Computed values

At the PET-OMAD-S (machine-learned potential) level, the (112̄0) Sr₂N surface [R3̄m] (9.5 Å slab) shows a surface energy per unit area of 0.47 J/m². According to PBEsol, an As dopant on a Si site in Li₂MgSi [P4̄3m] (site fraction 1/8) has a calculated HOMO-LUMO gap of 0.000 eV. At the HSE06@PBE level, SnPtS₄ [P2/m] shows a calculated band gap of 1.27 eV. According to PBE+D3(BJ), a neutral W vacancy defect in ordered Mo₀.₅W₀.₅Se₂ [P6̄m2] (24-atom supercell) has an average nearest-neighbor outward relaxation at the defect site of -0.036 angstrom and a maximum atomic displacement in the host lattice of 0.053 angstrom. According to PET-OMAD-S (machine-learned potential), Cu₂CdSnTe₂S₂ [Fmm2] has an enthalpy of mixing ΔH_mix from the I4̄2m end members Cu₂CdSnTe₄ and Cu₂CdSnS₄ of 36.11 meV per atom. According to PBEsol, the (110) rock-salt CsCl surface [Fm3̄m] (9.7 Å slab) has an electron affinity of 1.20 eV. At the revPBE level, the (101) Ta₂Co surface [I4/mcm] (3.9 Å slab) shows a work function of 3.55 eV. According to PBEsol, hexagonal GeO₂ has a lattice parameter a of 4.987 angstrom, a c-axis length of 5.691 angstrom, a crystallographic density Dx of 4.253 g/cc, an average nearest-neighbor distance of 1.752 angstrom and an avg. distance from Ge to its 4 NNs of 1.755 angstrom. When GeO2 (P3221) is measured, a = 4.987, c = 5.652 Å (alpha-quartz type, 300 K, diffraction) and the density is 4.228 g/cm³ (hexagonal, α-quartz type). At the r2SCAN+SOC level, a neutral N vacancy defect (site 3 of 3) in ordered Ta₀.₈Nb₀.₂N [P6̄m2] (relative to the pure elements, supercell of 40 atoms) (remark: doubtful: it includes the strain energy of another functional's geometry) shows a formation enthalpy of 5.16 eV. According to LDA, TaMoS₄ [P6̄m2] has a formation enthalpy of -1.15 eV atom⁻¹. According to MS2, the (0001) MnCo₂ surface [P3̄m1] (17.9 Å slab) (remark: doubtful: it includes the strain energy of another functional's geometry) has a surface energy per unit area of 2.62 J/m². At the PBE level, neutral interstitial S in ordered CdS₀.₂Te₀.₈ [Cm] (relative to the pure elements, supercell of 30 atoms) shows a formation enthalpy of 0.54 eV. At the PBEsol level, the (001) anatase-type ZrO₂ surface (8.1 Å slab) shows an electron affinity of 2.79 eV. Measurements on ZrO2 (phase not stated) find an electron affinity of 2.5 eV. According to HSE06@PBE, a sheet of MoSeTe [P63mc] (2 layers) has a calculated smallest valence-to-conduction band gap at the same k-point of 1.338 eV. At the LDA (VWN) level, a (110) thin film of SrCd (ca. 11 Å thick, outermost strontium exchanged for barium) shows a calculated band gap of 0.00 eV. At the PBEsol level, an atomically thin sheet of PbI₂ shows a calculated band gap of 2.45 eV.